Simulation summary

WSe2 (tungsten selenide), two-dimensional (2D) nanosheet, biaxial strain ε∥ = -0.5%
functional: DFT-r2SCAN
mean distance to the nearest neighbour: 2.531 Å
height between the outermost atoms: 3.334 Å
shortest distance from Se to its first shell of neighbours: 2.531 Å
longest distance from Se to its first shell of neighbours: 2.531 Å

m-ZrO2
functional: DFT-r2SCAN
energy of formation: -3.80 eV/atom
expt.: formation enthalpy = -1101 kJ/mol (at 298.15 K)

Zr3TiO8 (zirconium titanium oxide) [Pmm2]
functional: DFT-r2SCAN
volume: 11.0 Å³/atom

FeCoC2O6 [R-3], -0.8% biaxial strain in the (0001) plane
functional: PBE+U
theoretical band gap: 0.00 eV

In5N2Sb3 [I-4m2], (001)-plane biaxial strain: +1.6%
functional: DFT-r2SCAN
theoretical band gap: 0.00 eV

RbInCuN2 (rubidium indium copper nitride) [P-4m2]
functional: LAK
density of states within about 0.2 eV of the Fermi level: 0.136 states/eV per atom
spin polarisation near the Fermi level: -98.08 %
largest spin moment on one atom: 0.431 μB

AuAlTe2 (gold aluminum telluride) [I4/mcm]
functional: DFT (LDA)
density of states within about 0.4 eV of the Fermi level: 0.453 states/eV per atom

Zn4SnSiO8 [I-4]
functional: DFT-PBEsol
remark: doubtful
hole mass (harmonic mean over directions): 3.106 m_e

Zn2InGa3O8 (zinc indium gallium oxide) [R-3m]
functional: DFT-PBEsol
remark: doubtful
hole mass (harmonic mean over directions): 1.806 m_e

K4Li2AsP [Amm2], +3% biaxial strain in the (001) plane
functional: optB88-vdW
volume: 30.5 Å³/atom

Ca2HfMnBi4 intermetallic [P-4m2], (001)-plane biaxial strain: +0.75%
functional: SevenNet-0 (machine-learned potential)
volume: 29.2 Å³/atom

GeSiO4 [I41md]
functional: DFT-PBEsol
lattice constant a: 6.096 Å
lattice constant c: 5.576 Å
density: 5.280 g/cm³
mean distance to the nearest neighbour: 1.791 Å
shortest distance from O to its first shell of neighbours: 1.767 Å
longest distance from O to its first shell of neighbours: 1.881 Å